Calculated properties

Compound & Space group & Case & measured & Theory & Remark & Result \\
\hline
Ca4ZnHg3As4 & P1 & - & - & HISS & - & hole effective mass (harmonic mean over directions) 0.409 m_0; alloy formation enthalpy from the C2/m parent compounds CaZnAs and CaHgAs -10.08 meV atom⁻¹ \\
zinc-blende ZnS & - & - & band gap = 3.68 eV (zinc blende, direct, bulk) & QSGW & - & calculated direct band gap 4.153 eV \\
RuCu2Al4 & I4/mmm & - & - & DFT (LDA) & - & electronic DOS in a window of about ±0.2 eV centered on the Fermi energy 0.470 states/eV per atom \\
RuMo3C2N2 & P-3m1 & - & - & DFT-HSE06 & - & electronic DOS in a window of about ±0.2 eV centered on the Fermi energy 0.194 states/eV per atom \\
MnIn & P6/mmm & +2% uniaxial strain along [11-20] & - & DFT-HSE06 & - & volume 23.0 Å^3/atom \\
Ti3Nb3C4Si2 & P3m1 & - & - & DFT-HSE06 & doubtful: it includes the strain energy of another functional's geometry & formation energy -0.84 eV/atom \\
YAu2Ge2 & I4/mmm & at 3 GPa & - & DFT-r2SCAN & without LO-TO splitting & maximum zone-center phonon frequency (no LO-TO splitting) 301 1/cm \\
ScVO4 & Cmcm & - & ScVO4 (I41/amd): density = 3600 kg/m³ & DFT-r2SCAN & - & volumetric mass density 3.379 g/cm^3; avg. NN distance r_NN 1.772 Å; lattice constant a 5.696 Å; lattice constant b 8.438 Å; c lattice constant 6.539 Å; avg. NN distance at the Sc site (6 neighbors) 2.124 Å \\
Rb3AsSe4 & I-43m & - & - & PET-OMAD-S (machine-learned potential) & without LO-TO splitting & maximum zone-center phonon frequency (no LO-TO splitting) 268 1/cm \\
clinopyroxene MgGeO3 & - & - & MgGeO3 (phase not stated): refractive index = 1.755 (at 589 nm, middle principal value) & DFT-PBEsol & - & average high-frequency dielectric constant 3.450; polarization-averaged long-wavelength refractive index 1.857 \\
MgCd4SeTe4 & Imm2 & - & - & DFT-PBEsol & - & lowest ω_opt(Γ) (< 0 if imaginary) 29.40 1/cm \\
Sr2Se3 & I41md & at 3 GPa & - & mBEEF & - & volume 27.2 Å^3/atom \\
Ga2SeS4 & C2/m & - & - & HSE06+D3(BJ) & - & hole effective mass (harmonic mean over directions) 0.693 m_0; Voigt–Reuss–Hill shear modulus 19.24 GPa; aggregate Young's modulus Y (VRH) 46.64 GPa; frequency of the highest optical mode at Γ in the computed cell 428.2 1/cm; ν_VRH 0.212 \\
CsBrF2 & R-3m & -0.75% biaxial strain in the (0001) plane & - & MS0 & - & calculated direct band gap 3.943 eV \\
Na2MoO2Se2 & C2/c & - & - & DFT-PBEsol & - & formation energy -1.31 eV/atom \\
ilmenite-type LiNbO3 & - & [1-100]–[11-20] shear strain: +4.5% & unstrained LiNbO3 (R-3): highest zone-centre phonon = 738 cm⁻¹ (powder, Raman scattering) & PET-OMat-S (machine-learned potential) & without LO-TO splitting & maximum zone-center phonon frequency (no LO-TO splitting) 754 1/cm \\
Ba2SeTe & R-3m & - & - & DFT-PBEsol & - & bulk modulus 36 GPa \\
TiNH & F-43m & - & - & DFT-HSE06 & - & calculated energy band gap 1.29 eV \\
BaPdAsO6 & P312 & - & - & DFT-r2SCAN & - & lowest ω_opt(Γ) (< 0 if imaginary) 90.69 1/cm \\
Rb2ScCl5 & P4/mmm & - & - & WC & - & volume 32.1 Å^3/atom \\
Cd2Zn3O5 & R-3m & - & - & BLYP & doubtful: it includes the strain energy of another functional's geometry & formation energy -1.30 eV/atom \\
antifluorite Mg2C & - & - & - & DFT-PBEsol & - & volume 13.3 Å^3/atom \\
Cs3Li3As2 & R-3m & - & - & DFT-PBEsol & without LO-TO splitting & maximum zone-center phonon frequency (no LO-TO splitting) 484 1/cm \\
CuAlSTe & Cc & +3% (001) biaxial strain, out-of-plane dimension fixed & - & PET-OMAD-S+D3(BJ) (machine-learned potential) & - & E(ε) − E(0) 17.43 meV atom⁻¹; average in-plane stress (tensile positive) 4.086 GPa \\